Calculated properties

When AlIn3P2As2 (P3m1) is calculated with PBEsol, the bulk modulus is 65 GPa.
When zincblende molybdenum mononitride is calculated with PBEsol, the volume is 12.2 Å³ per atom. In the lab, MoN (P63mc) shows a volume of 10.01 Å³/atom (diffraction).
We ran PBEsol on ZnSiPBi (Cc) and found that its density is 5.859 g/cm³, its mean distance to the nearest neighbour is 2.389 Å, its lattice constant a is 8.212 Å, its lattice constant b is 8.238 Å, its lattice constant c is 6.838 Å and its β of the conventional cell is 125.2 °.
We ran mBEEF on Cu4FeHf (F-43m) and found that its net moment is 0.43 μB per atom.
When CdBa2Se2F2 (P-4m2) is calculated with WC, the volume is 24.4 Å³ per atom.
When Al4TeSe5 (C2) is calculated with HSE03, the computed smallest direct gap is 1.554 eV and the median energy of the optical transitions is 5.099 eV.
When Te2AsPCl2 (Cm) is calculated with HSE06+D3(BJ), the energy of formation is -0.25 eV per atom.
We ran vdW-DF2 on BaNbAs2 (P63/mmc) and found that its computed band gap is 0.00 eV.
When manganic fluoride (MnF3) (Pm-3m) (nonmagnetic calculation) is calculated with r²SCAN (remark: doubtful: it includes the strain energy of another functional's geometry), the energy relative to the ferromagnetic start is 3630 meV per Mn atom.
When CaPAsO6 (P312) is calculated with PBEsol (remark: doubtful), the hole mass (harmonic mean over directions) is 5.839 m_e.
When C10H8N6 (P2_1) (at 0.5 GPa) is calculated with LDA (remark: doubtful), the hole mass (harmonic mean over directions) is 5.733 m_e.
We ran r²SCAN on SnMg3Se4 (I-42m) (remark: doubtful) and found that its mean electron mass is 0.58 electron masses.
We ran GAM on GaIn5N2As4 (Cm) (biaxially strained by -3% in the (010) plane) and found that its energy relative to the unstrained cell is 14.86 meV/atom and its mean in-plane stress, positive in tension is -3.224 GPa.
When Al6In2Mn (P-62c) is calculated with HSE06 (remark: doubtful: it includes the strain energy of another functional's geometry), the energy of formation is 0.14 eV per atom.
We ran PBEsol on GeSiO4 (Fdd2) (ε_[001] = -1.5%, uniaxial) and found that its volume is 15.1 Å³ per atom.
We ran r²SCAN on HfAc2N2S2 (I4/mmm) and found that its hole mass (harmonic mean over directions) is 0.383 m_e.
When Mo2VSn2Se10 (P-3m1) is calculated with rVV10, the volume is 23.5 Å³ per atom.
When Sc4BSb2 (I4/mmm) is calculated with HSE06 (remark: doubtful: it includes the strain energy of another functional's geometry), the energy of formation is -0.89 eV per atom.
We ran optPBE-vdW on Sc5Rh4Cu (P4/mmm) (+1.5% shear strain between [100] and [001]) and found that its computed band gap is 0.00 eV.
When GaMn2Nb (Fm-3m) is calculated with PBEsol, the density of states within about 0.2 eV of the Fermi level is 0.761 states/eV per atom, the mean Fermi velocity is 2.219 10⁵ m/s, the spin polarisation near the Fermi level is -93.52 %, the shear modulus (Hill average) is 99.24 GPa, the Young's modulus (Hill average) is 258.2 GPa and the elastic constant C11 is 306.6 GPa.
When Mo6W5Nb (Immm) is calculated with HSE06 (remark: doubtful: it includes the strain energy of another functional's geometry), the energy of formation is -0.05 eV per atom.
We ran HSE06 on TiNiAl6 (C2) and found that its density of states within about 0.4 eV of the Fermi level is 0.297 states/eV per atom.
We ran r²SCAN on InMo4Ti (F-43m) (in the TiFe4In lattice) and found that its bulk modulus is 429 GPa.
When V2Cr4C3N3 (P3m1) is calculated with HSE06, the density of states within about 0.4 eV of the Fermi level is 0.213 states/eV per atom.
When C13H11Br2N2Sb (Cm) ((001)-plane biaxial strain: +1.6%, cell clamped out of plane) is calculated with LDA, the computed band gap is 2.00 eV.
We ran r²SCAN on sodium monouranate (Na2UO4) (Pbam) (strained +4.5% in shear between [100] and [010]) (remark: without LO-TO splitting) and found that its top optical phonon is 762 cm⁻¹.
We ran rev-vdW-DF2 on SeO3 (P-421c) and found that its computed smallest direct gap is 2.225 eV.
When Mg3Pt3Zn2 (Immm) is calculated with PBEsol, the volume is 15.0 Å³ per atom.
When TiHgCu2S4 (I-42m) (ε_[100] = +2.25%, uniaxial) is calculated with LDA (remark: doubtful: the gap is so narrow that the bands may be inverted), the hole mass (harmonic mean over directions) is 0.726 m_e.
We ran r²SCAN on In5P2Bi2Sb (C2) (biaxially strained by +1.5% in the (001) plane) and found that its longest distance from Sb to its first shell of neighbours is 2.859 Å and its strain normal to the (001) plane is -1.431 %.
We ran PBEsol on γ-Ge3N4 (Fd-3m) (-0.8% biaxial strain in the (110) plane) and found that its computed smallest direct gap is 2.093 eV.
We ran PET-MAD-S 1.6 (machine-learned potential) on LaAuZn2Si (Imm2) and found that its energy of formation is -0.61 eV per atom.